{"compound": "CaMgO6", "space_group": "C2, no. 5", "method": "DFT (PBEsol)", "volume [Å³ per atom]": 10.6}
{"compound": "Mg2Pd2In3", "space_group": "C2/m, no. 12", "method": "DFT (PBEsol)", "volume [Å³ per atom]": 20.0}
{"compound": "VNi", "space_group": "P4/mmm, no. 123", "method": "DFT (r2SCAN)", "volume [Å³ per atom]": 11.6}
{"compound": "CaAuSb", "space_group": "P63mc", "method": "DFT (r2SCAN)", "volume [Å³ per atom]": 25.3, "experiment": "CaAuSb (P63/mmc): volume = 23.85 Å³/atom (diffraction)"}
{"compound": "K4Pt2Te3Se", "space_group": "Cm, no. 8", "method": "PET-OMAD-S (machine-learned potential)", "volume [Å³ per atom]": 30.5}
{"compound": "Ti2ZrNi4Si4", "space_group": "Immm", "method": "vdW-DF2", "volume [Å³ per atom]": 14.2}
{"compound": "Ti2Se", "space_group": "C2/m, no. 12", "method": "DFT (r2SCAN)", "volume [Å³ per atom]": 18.2, "experiment": "Ti2Se (Pnnm): volume = 16.46 Å³/atom (diffraction)"}
{"compound": "Zn2Hg2SSeTe2", "space_group": "Pmm2", "method": "DFT (r2SCAN)", "volume [Å³ per atom]": 27.9}